KEuGeS4 (P21) | vdW-DF3-opt2 | E_f: -1.19 eV atom⁻¹
BaLa2In2S7 (Pbam) | BEEF-vdW | E_f: -1.60 eV atom⁻¹
Ba3MgTa2O9 (P-3m1) | SCAN | E_f: -3.32 eV atom⁻¹
colquiriite-type lithium strontium hexafluoroaluminate | DFT-PBE | E_f: -3.58 eV atom⁻¹
MoSi2-type OsAl2 | r2SCAN+rVV10, corrected for spin-orbit coupling | E_f: -0.59 eV atom⁻¹
spinel cadmium thiochromite (No. 227) | DFT-PBEsol | E_f: -0.70 eV atom⁻¹
TlTaS3 (No. 62) | RPBE (remark: it relaxed far from the starting structure) | E_f: -0.78 eV atom⁻¹
chalcopyrite lithium indium ditelluride | SCAN | E_f: -0.71 eV atom⁻¹
rocksalt hafnium(III) nitride | AM05 | E_f: -1.79 eV atom⁻¹ [measured: formation enthalpy -373.6 kJ/mol (298 K, Kubaschewski thermochemical tables)]
monoclinic Cu6Sn5 | LAK | E_f: 0.12 eV atom⁻¹ [measured: formation enthalpy -77.4 kJ/mol (η', 298 K)]
hexagonal Mn3Ge (No. 194) | RPBE | E_f: -0.10 eV atom⁻¹
pyrite-type rhodium diselenide | r2SCAN0 | E_f: -0.60 eV atom⁻¹